First-principles data

Compound; Space group; Case; Theory; Remark; Result; experiment
CoCu3(11-20) surface; R-3m, #166; 7.5 Å thin film; PBEsol; -; magnetization M 0.41 μ_B/atom; -
In2SeS; R3m; sheet, 3 layers; HSE06@PBE; -; calculated energy gap 1.48 eV; -
WMoO6; Cmm2; -; PBEsol; -; "lattice constant a 10.72 Å; cell parameter along the b axis 10.74 Å; unit cell dimension c 3.881 Å"; -
ScSbSe2Te; R3m, #160; -; PBE; -; calculated energy gap 0.71 eV; -
TaNbAsP; Imm2, #44; -; PBE; -; density of electronic states g(E) within roughly 0.2 eV on either side of the Fermi level 0.147 states/eV per atom; -
TiS; P-6m2; (11-20) surface, 4.9 Å film; r2SCAN+rVV10; doubtful: it includes the strain energy of another functional's geometry; specific surface energy 1.82 J m-2; -
NbWSi4(100) surface; C2/m, #12; 16.0 Å thin film; PBEsol; -; vacuum work function 4.32 eV; -
Hf2ZrMoPb2; Immm, #71; -; PBEsol; -; lowest ω_opt(Γ) (< 0 if imaginary) 38.07 1/cm; -
BaFe2S4; P63; -; LDA; -; largest atomic spin magnetic moment 2.548 Bohr magnetons; -
monoclinic hafnium oxide; P21/c, #14; -; PBEsol; -; "lattice constant a 5.078 Å; cell parameter along the b axis 5.157 Å; unit cell dimension c 5.246 Å"; a = 5.116, b = 5.172, c = 5.295 Å (on the paper's own axes)
Na2Si2Se5; Cmcm; neutral H interstitial, 36-atom cell, from the pure elements; PW91; doubtful: it includes the strain energy of another functional's geometry; formation enthalpy 2.20 eV; -
CoNi2; P-3m1; (0001) surface, 6.0 Å film; r2SCAN; doubtful: it includes the strain energy of another functional's geometry; specific surface energy 1.93 J m-2; -
Fe2Ni; P-3m1; (10-10) surface, 13.5 Å film; PW91; -; "density of electronic states g(E) within roughly 0.2 eV on either side of the Fermi level 1.081 states/eV per atom; spin polarisation in the vicinity of the Fermi level -44.24 %; largest atomic spin magnetic moment 2.898 Bohr magnetons"; -
Hf4Ni4Si3Ge; P-43m, #215; -; PBE; -; cell volume per atom 16.3 Å³ per atom; -
Sn4Ge3(001) surface; C2/m, #12; 18.5 Å thin film; LDA; -; vacuum work function 4.41 eV; -
rock-salt SrTe; Fm-3m; (110) surface, 11.9 Å film; PBE; doubtful: it includes the strain energy of another functional's geometry; specific surface energy 0.58 J m-2; -